{"compound": "lanthanum yttrium niobium oxide LaYNb2O8", "space_group": "C2, #5", "method": "PBE", "average volume per atom [Å3/atom]": 13}
{"compound": "fluorite TiO2", "space_group": "Fm-3m, #225", "method": "MACE-MPA-0 (machine-learned potential)", "remark": "without LO-TO splitting", "maximum zone-center phonon frequency (no LO-TO splitting) [cm-1]": 551, "experimental value": "TiO2 (rutile, P42/mnm): highest zone-centre phonon = 24.78 THz (B2g mode, Raman scattering)"}
{"compound": "cadmium mercury telluride Cd5HgTe6", "space_group": "P-3m1, #164", "method": "PBEsol", "remark": "doubtful", "electronic density of states near the Fermi level (within about 0.4 eV) [states/eV per atom]": 0.372}
{"compound": "Tc2Al intermetallic", "space_group": "I4/mmm, #139", "system": "-2.25% uniaxial strain along [001]", "method": "PBEsol", "average volume per atom [Å3/atom]": 14}
{"compound": "tetragonal KNbO3", "method": "r2SCAN+D3(BJ)", "average volume per atom [Å3/atom]": 13, "experimental value": "volume = 12.98 Å³/atom (diffraction)"}
{"compound": "SnSSe", "space_group": "P63mc, #186", "system": "on the lattice of ReSSe", "method": "r2SCAN", "electronic density of states near the Fermi level (within about 0.2 eV) [states/eV per atom]": 0.628}
{"compound": "tantalum niobium nitride Ta2NbN3", "space_group": "Imm2, #44", "system": "Imm2 order with 50% unlike pairs", "method": "PBE", "average volume per atom [Å3/atom]": 11}
{"compound": "zirconium silicide ZrSi", "space_group": "Fm-3m, #225", "system": "on the lattice of ZrAs", "method": "PW91", "bulk modulus B0 [GPa]": 98}
{"compound": "cesium nickel chloride Cs3NiCl5", "space_group": "I4/mcm, #140", "method": "PBE", "average volume per atom [Å3/atom]": 37}
{"compound": "sodium silver mercury telluride NaAgHgTe2", "space_group": "P-4m2, #115", "method": "AM05", "remark": "doubtful", "arithmetic mean of the Voigt and Reuss shear moduli [GPa]": 10.38, "isotropic Young's modulus in the Voigt–Reuss–Hill (VRH) scheme [GPa]": 28.58, "elastic constant C11 [GPa]": 54.63, "elastic constant C12 [GPa]": 28.76, "elastic constant C13 [GPa]": 32.12, "elastic constant C33 [GPa]": 51.65}
{"compound": "lead mercury selenide PbHgSe2", "space_group": "P-6m2, #187", "method": "LDA", "remark": "doubtful: it includes the strain energy of another functional's geometry", "formation enthalpy [eV/atom]": -0.1}
{"compound": "ordered In0.5Ga0.25Al0.25Sb", "space_group": "Pmm2, #25", "method": "MACE-MPA-0 (machine-learned potential)", "average volume per atom [Å3/atom]": 33}